Computed values

tetragonal KMgAs [P4/nmm, #129]
functional: r²SCAN+rVV10
volume: 26.3 Å³ per atom

orthorhombic AgNiPd2O6 [Cmmm, #65]
functional: r2SCAN
volume: 10.9 Å³ per atom

orthorhombic KVO3 [Pbcm, #57]
functional: r2SCAN
volume: 15.7 Å³ per atom
expt.: volume = 15.87 Å³/atom (diffraction)

trigonal In18Mo2O30(SO6) [P-3, #147]
functional: HSE06
volume: 12.0 Å³ per atom

triclinic Sr15CdIn16O40 [P1, #1]
functional: r²SCANh
volume: 15.4 Å³ per atom

monoclinic Cu8In7CrSe8S8 [C2, #5]
functional: HSEsol
volume: 21.9 Å³ per atom

monoclinic Al16SbAs15S48 [Cm, #8]
functional: optB86b-vdW
volume: 21.6 Å³ per atom

cubic Ti2WGa [Fm-3m, #225]
functional: r2SCAN
volume: 15.6 Å³ per atom

trigonal ZrAl4C4 [P-3m1, #164]
functional: r2SCAN
volume: 11.8 Å³ per atom

tetragonal Rb2ZnGeTe4 [I-42m, #121]
functional: r²SCAN+rVV10
volume: 33.4 Å³ per atom

monoclinic YHf5N4 [C2/m, #12]
functional: r2SCAN
volume: 14.5 Å³ per atom

orthorhombic Ti3GeO8 [Cmmm, #65]
functional: r2SCAN
volume: 10.1 Å³ per atom

tetragonal KAg2PS4 [I-42m, #121]
functional: r²SCAN+rVV10
volume: 22.1 Å³ per atom
expt.: volume = 22.56 Å³/atom (diffraction)

tetragonal Fe6CoAl [P4/mmm, #123]
functional: r2SCAN
volume: 11.8 Å³ per atom

cubic MgPa3O8 [Pm-3m, #221]
functional: HSE06
volume: 12.5 Å³ per atom

Cd3ZnS4 [P-43m]
functional: r²SCANh
volume: 23.8 Å³ per atom

tetragonal Fe2CoPt4Cu [P4mm, #99]
functional: r2SCAN
volume: 13.7 Å³ per atom

tetragonal Tc2Al [I4/mmm, #139]
functional: r2SCAN
volume: 13.9 Å³ per atom

tetragonal BaTi2Nb2O6 [P4/mmm, #123]
functional: HSE06
volume: 12.4 Å³ per atom

tetragonal LaTh4N5 [I4/m, #87]
functional: r2SCAN
volume: 17.5 Å³ per atom

VNiGe [Pnma]
functional: r2SCAN
volume: 13.2 Å³ per atom

orthorhombic ScNiSn [Pnma, #62]
functional: r2SCAN
volume: 18.0 Å³ per atom
expt.: volume = 18.03 Å³/atom (diffraction)

orthorhombic NbNiAs [Pnma, #62]
functional: r²SCAN+rVV10
volume: 14.0 Å³ per atom

tetragonal Tl5Ag4Te4 [I4/m, #87]
functional: r2SCAN
volume: 29.4 Å³ per atom

URu2Zn [P4/mmm]
functional: PBEsol
volume: 15.4 Å³ per atom

orthorhombic KGe3AsP2 [Pnma, #62]
functional: r²SCAN+rVV10
volume: 24.2 Å³ per atom

La2Rh2In [P4/mbm]
functional: r²SCAN+rVV10
volume: 23.0 Å³ per atom

ZrTi3Ge2 [I4mm]
functional: r2SCAN
volume: 17.4 Å³ per atom

triclinic Ra2Sb2O7 [P-1, #2]
functional: r2SCAN
volume: 19.0 Å³ per atom

triclinic MnMo3Sb4O4F36 [P1, #1]
functional: r²SCAN+U+rVV10
volume: 13.9 Å³ per atom

orthorhombic LiIrB [Fddd, #70]
functional: r2SCAN
volume: 12.2 Å³ per atom
expt.: volume = 12.21 Å³/atom (diffraction)

cubic Cu7PS6 [P213, #198]
functional: r2SCAN
volume: 15.9 Å³ per atom